With AM05, we obtain for Li2HfBr2I4 in C2/m a computed band gap E_g of 2.2 eV.

Calculations on Ba2SrO3 in Immm (+3% uniaxial strain along [010], other dimensions held) with DD-r2SCANH yield a computed band gap E_g of 4.8 eV.

Calculations on Al5P2As3 in I-4m2 (at 1.5 GPa) with DD-r2SCANH yield a computed band gap E_g of 2.4 eV.

With hybrid DFT (HSE06), we obtain for As2AuIn3Te2 in No. 115 a computed band gap E_g of 0.0 eV.

With hybrid DFT (HSE06), we obtain for MgO4S4Zn7 in No. 8 a computed band gap E_g of 2.4 eV.

With TM, we obtain for MnMoS4 in No. 10 a computed band gap E_g of 0.0 eV.

With DFT-PBEsol, we obtain for Zr2Ta2SiGe in Imma a computed band gap E_g of 0.0 eV.

Measurements on BaS2 (C2/c) find a band gap of 2.72 eV (nanostructure, diffuse reflectance). Calculations on BaS2 in No. 140 with hybrid DFT (HSE06) yield a computed band gap E_g of 2.2 eV.